Simulation summary

Compound & Symmetry & Theory & Remark & Result & expt. \\
\hline
film of rhombohedral ZnCO₃(101̄4) on chalcopyrite CuBS₂(110) & - & r2SCAN+rVV10 & - & work of separation W_sep 0.519 J/m²; shortest interatomic distance across the interface 1.45 Å; interface dipole (ID) -0.0899 eV & - \\
film of D03 Fe₃Si(100) on orthorhombic AgCuS(010) & - & r2SCAN+rVV10 & this method failed a lab check: work of separation & work of separation W_sep 2.87 J/m² & - \\
Ia-3 La2O3(110) on F-43m AlP(110) & - & r2SCAN+rVV10 & - & work of separation W_sep 1.98 J/m²; shortest interatomic distance across the interface 1.78 Å; interface dipole (ID) -3.39 eV & - \\
rhombohedral ordered ZnTe₀.₅Se₀.₅ & R3m, rhombohedral & r2SCAN+rVV10 & - & G 27 GPa; Young's modulus (Y) 70 GPa & - \\
I4/m Ti5Se4(110) on I4/mmm Li2CN2(100) & - & r2SCAN+rVV10 with HSE06 band edges & this method failed a lab check: a barrier's change between two metals on one substrate & n-type Schottky barrier height 1.84 eV; p-type Schottky barrier height 3.07 eV & - \\
interface between Ni₃Al and amorphous SiO₂ & - & DFT-r2SCAN & a learned potential made the glass & effective work function 4.38 eV; work function Φ of the detached electrode 4.47 eV; unrelaxed work of separation 0.751 J/m² & - \\
wurtz-stannite Cu₂HgSiSe₄(010)/enargite-type Cu₃PSe₄(010) interface & - & r2SCAN+rVV10 with HSE06 band edges & - & valence-band edge of Cu₂HgSiSe₄ above that of Cu₃PSe₄ -0.318 eV; conduction-band edge of Cu₂HgSiSe₄ above that of Cu₃PSe₄ -0.350 eV & - \\
film of cubic V₃Sn(110) on cubic ZnSe(110) & - & r2SCAN+rVV10 & - & shortest interatomic distance across the interface 2.42 Å; interface dipole (ID) -0.272 eV & - \\
P4mm BaTiO3(110) on F-43m GaN(110) & - & r2SCAN+rVV10 with HSE06 band edges & - & valence-band edge of BaTiO₃ above that of GaN -1.75 eV; conduction-band edge of BaTiO₃ above that of GaN -1.46 eV & - \\
film of hexagonal Pd₂Ge(101̄1) on cubic Na₂S(110) & - & r2SCAN+rVV10 & - & shortest interatomic distance across the interface 2.40 Å; interface dipole (ID) 1.43 eV & - \\
tetragonal InGaAs₂(100) [zincblende (110)]/TiO₂(110) [P4₂/mnm] interface & - & r2SCAN+rVV10 with HSE06 band edges & - & valence-band edge of InGaAs₂ above that of TiO₂ 2.07 eV; conduction-band edge of InGaAs₂ above that of TiO₂ -0.747 eV & - \\
film of orthorhombic Ag₂SiO₃(011) on cubic C(110) & - & r2SCAN+rVV10 & - & shortest interatomic distance across the interface 1.43 Å & - \\
P4/nmm ZrSiSe(001) on I-43d Bi4Ge3O12(100), fit 2 & - & r2SCAN+rVV10 & this method failed a lab check: work of separation & work of separation W_sep 0.438 J/m² & - \\
LiPuAs2 & P21/m & DFT-r2SCAN & - & formation energy from the elements -1.01 eV per atom & - \\
vertical InSe/WSe₂ heterostructure of monolayers & - & r2SCAN+rVV10 with HSE06 band edges & - & conduction-band edge of InSe above that of WSe₂ -0.522 eV & - \\
orthorhombic YFeO₃(100)/cubic Cu₃TaS₄(110) interface & - & r2SCAN+rVV10 with HSE06 band edges & - & valence-band edge of YFeO₃ above that of Cu₃TaS₄ -1.54 eV; conduction-band edge of YFeO₃ above that of Cu₃TaS₄ -0.752 eV & - \\
film of cubic BaS(100) on X₁-La₂SiO₅(010) & - & r2SCAN+rVV10 & - & work of separation W_sep 0.627 J/m²; shortest interatomic distance across the interface 2.63 Å; interface dipole (ID) -0.286 eV & - \\
film of tetragonal TiAlN₂(001) [rock salt (100)] on hexagonal Ti₂InN(101̄0) & - & r2SCAN+rVV10 & - & work of separation W_sep 1.54 J/m²; shortest interatomic distance across the interface 2.18 Å; work function of TiAlN₂ minus that of Ti₂InN -2.24 eV & - \\
film of cubic NiAl(110) on cubic Rb₂Te(110) & - & r2SCAN+rVV10 & - & shortest interatomic distance across the interface 2.75 Å; interface dipole (ID) 3.00 eV & - \\
film of β-SiB₃(100) on half-Heusler LiAlGe(110), fit 2 & - & r2SCAN+rVV10 & - & work of separation W_sep 2.50 J/m²; shortest interatomic distance across the interface 2.22 Å; interface dipole (ID) 0.701 eV & - \\
amorphous Hf₀.₄Ti₀.₆O₂–4H-SiC interface & - & dielectric-dependent PBE0 & a learned potential made the glass & theoretical Eg of the dielectric 4.91 eV & - \\
film of body-centered tetragonal In(001) on rock-salt MgO(100) & - & r2SCAN+rVV10 & this method failed a lab check: work of separation & work of separation W_sep 0.415 J/m² & - \\
film of monoclinic Ir₄Si₅(001) on hexagonal NbSe₂(0001) & - & r2SCAN+rVV10 & - & work of separation W_sep 1.89 J/m²; shortest interatomic distance across the interface 2.28 Å; work function of Ir₄Si₅ minus that of NbSe₂ -1.30 eV & - \\
film of fcc Ag(110) on orthorhombic ZrGeTe₄(010) & - & r2SCAN+rVV10 & this method failed a lab check: work of separation & work of separation W_sep 0.724 J/m² & - \\
P-3m1 SrMg2As2(0001) on Fd-3m Ge(110), fit 2 & - & r2SCAN+rVV10 with HSE06 band edges & - & valence-band edge of SrMg₂As₂ above that of Ge -1.10 eV; conduction-band edge of SrMg₂As₂ above that of Ge 0.0857 eV & - \\
hexagonal GaS(0001)/cubic MgS(100) interface & - & r2SCAN+rVV10 with HSE06 band edges & - & valence-band edge of GaS above that of MgS -0.155 eV; conduction-band edge of GaS above that of MgS -1.71 eV & - \\
tetragonal MgAs₄(100)/trigonal MgO₂H₂(0001) interface & - & r2SCAN+rVV10 with HSE06 band edges & - & valence-band edge of MgAs₄ above that of MgO₂H₂ 3.78 eV; conduction-band edge of MgAs₄ above that of MgO₂H₂ -1.36 eV & - \\
film of orthorhombic BaB₂Se₆(001) on tetragonal Si₃Ge(112) [diamond structure (110)] & - & r2SCAN+rVV10 & - & work of separation W_sep 0.884 J/m²; shortest interatomic distance across the interface 2.29 Å; interface dipole (ID) 0.156 eV & - \\
P63/mmc MoSe2(0001) on Fmmm Cs2P3(111) & - & r2SCAN+rVV10 with HSE06 band edges & - & valence-band edge of MoSe₂ above that of Cs₂P₃ -0.936 eV; conduction-band edge of MoSe₂ above that of Cs₂P₃ -0.923 eV & - \\
trigonal AlAsO₄ & P3₁21, trigonal & DFT-r2SCAN & - & average volume per atom 13.8 Å3/atom & volume 13.66 Å³/atom (diffraction) \\
film of fcc Cu(100) on eulytite-type Bi₄Ge₃O₁₂(110) & - & r2SCAN+rVV10 & - & shortest interatomic distance across the interface 1.95 Å; interface dipole (ID) 0.134 eV & - \\
Pnma IrSi(101) on P-4m2 AlInAs2(001) [zincblende (100)] & - & r2SCAN+rVV10 & - & shortest interatomic distance across the interface 2.42 Å; interface dipole (ID) 1.17 eV & - \\